Simulation summary

Ba2MgS2Cl2 (I4/mmm) by DFT-r2SCAN (remark: without LO-TO splitting) → highest-frequency Γ mode without LO–TO splitting 373 cm^-1
Sb2Te5 (Fdd2) by PET-OMat-S (machine-learned potential) (remark: doubtful: it relaxed to a cell whose proportions differ from the given one's by over 8%; without LO-TO splitting) → highest-frequency Γ mode without LO–TO splitting 174 cm^-1
Ag2HgCl2Br2 (C2) by GFN1-xTB (tight binding) (remark: doubtful: it relaxed to a cell whose proportions differ from the given one's by over 8%; without LO-TO splitting) → highest-frequency Γ mode without LO–TO splitting 220 cm^-1
SrCu4P2 (R-3m) by DFT-r2SCAN (remark: without LO-TO splitting) → highest-frequency Γ mode without LO–TO splitting 297 cm^-1
PtAg3 (Pm-3m), under 4 GPa by vdW-DF2 (remark: without LO-TO splitting) → highest-frequency Γ mode without LO–TO splitting 168 cm^-1
Tl2ICl (Amm2), +1% biaxial strain in the (001) plane by DFT (LDA) (remark: without LO-TO splitting) → highest-frequency Γ mode without LO–TO splitting 119 cm^-1
SrYAl4 (F-43m), (110) in-plane biaxial strain of +1%, no out-of-plane cell relaxation by DFT-PBEsol (remark: without LO-TO splitting) → highest-frequency Γ mode without LO–TO splitting 343 cm^-1
PbLaO2F (P2_1/m) by DFT-PBEsol (remark: without LO-TO splitting) → highest-frequency Γ mode without LO–TO splitting 476 cm^-1
CaLaIn4 (Imm2), -3% uniaxial deformation along [100], cell otherwise fixed by DFT-PBEsol (remark: without LO-TO splitting) → highest-frequency Γ mode without LO–TO splitting 170 cm^-1
In6AlAs6Sb (R3m) by DFT-PBEsol (remark: without LO-TO splitting) → highest-frequency Γ mode without LO–TO splitting 304 cm^-1
LaInSeS (Pm) by DFT-r2SCAN (remark: without LO-TO splitting) → highest-frequency Γ mode without LO–TO splitting 204 cm^-1
BaMgAl3 (I-4m2), +2% uniaxial strain along [100], other dimensions held by DFT-r2SCAN (remark: without LO-TO splitting) → highest-frequency Γ mode without LO–TO splitting 303 cm^-1
La10PN (P2/m) by PET-OMAD-S (machine-learned potential) (remark: without LO-TO splitting) → highest-frequency Γ mode without LO–TO splitting 307 cm^-1
Na3MnH6 (R-3), (11-20) in-plane biaxial strain of -3.6%, no out-of-plane cell relaxation by DFT-HSE06 (remark: without LO-TO splitting) → highest-frequency Γ mode without LO–TO splitting 1844 cm^-1
K2CaH3F (Immm), under biaxial strain of -0.5% in the (001) plane by DFT-r2SCAN (remark: without LO-TO splitting) → highest-frequency Γ mode without LO–TO splitting 1308 cm^-1
SrRuTeO6 (P312), -0.8% uniaxial strain parallel to [0001] by DFT-PBEsol (remark: without LO-TO splitting) → highest-frequency Γ mode without LO–TO splitting 661 cm^-1
Ba2SrMg2Sb4 (C2/m), in the Ba2SrMg2As4 lattice by DFT-r2SCAN (remark: without LO-TO splitting) → highest-frequency Γ mode without LO–TO splitting 303 cm^-1
Ni3Sn4 (C2/m), [010], [100] shear strain component = +2.4% by DFT-PBEsol (remark: without LO-TO splitting) → highest-frequency Γ mode without LO–TO splitting 247 cm^-1
In2AlPAs2 (P3m1) by PET-MAD-S 1.6 (machine-learned potential) (remark: without LO-TO splitting) → highest-frequency Γ mode without LO–TO splitting 367 cm^-1
CdZn3S3Te (P3m1) by Stillinger-Weber (force field) (remark: without LO-TO splitting) → highest-frequency Γ mode without LO–TO splitting 442 cm^-1
Ag2LiSbTe4 (I-42m) by PET-OMAD-S (machine-learned potential) (remark: without LO-TO splitting) → highest-frequency Γ mode without LO–TO splitting 319 cm^-1
lead selenide (PbSe) (P3m1) by r²SCAN+rVV10 (remark: without LO-TO splitting) → highest-frequency Γ mode without LO–TO splitting 127 cm^-1; vs measured: PbSe (Fm-3m): zone-centre TO phonon = 5.4 meV (far-infrared reflection)
GeSn2Se2Te (P3m1) by PET-OMAD-S (machine-learned potential) (remark: without LO-TO splitting) → highest-frequency Γ mode without LO–TO splitting 159 cm^-1
barium disilicide (BaSi2) (P6/mmm), (11-20) in-plane biaxial strain of -3%, no out-of-plane cell relaxation by DFT-PBEsol (remark: without LO-TO splitting) → highest-frequency Γ mode without LO–TO splitting 476 cm^-1; vs measured: BaSi2 (orthorhombic, Pnma): highest zone-centre phonon = 486 cm⁻¹ (film, Raman microscopy)
SrZn3O4 (Pm-3m) by vdW-DF-C09 (remark: without LO-TO splitting) → highest-frequency Γ mode without LO–TO splitting 609 cm^-1
Sc7AlN8 (P4/mmm) by DFT-PBEsol (remark: without LO-TO splitting) → highest-frequency Γ mode without LO–TO splitting 755 cm^-1
MoRu3Si2 (P4/mmm) by DFT (LDA) (remark: without LO-TO splitting) → highest-frequency Γ mode without LO–TO splitting 435 cm^-1
BaSrLaTaO6 (Cm) by DFT-HSE06 (remark: without LO-TO splitting) → highest-frequency Γ mode without LO–TO splitting 789 cm^-1
Y2PdAg (P4/mmm), under biaxial strain of -2% in the (110) plane by PET-OMat-S (machine-learned potential) (remark: without LO-TO splitting) → highest-frequency Γ mode without LO–TO splitting 162 cm^-1
EuAgSF (P4/nmm) by SevenNet-0 (machine-learned potential) (remark: without LO-TO splitting) → highest-frequency Γ mode without LO–TO splitting 284 cm^-1
SrMgZnAl2 (I-4m2) by DFT-PBEsol (remark: without LO-TO splitting) → highest-frequency Γ mode without LO–TO splitting 325 cm^-1
MgAc2O4 (I4/mmm) by MACE-MPA-0 (machine-learned potential) (remark: without LO-TO splitting) → highest-frequency Γ mode without LO–TO splitting 621 cm^-1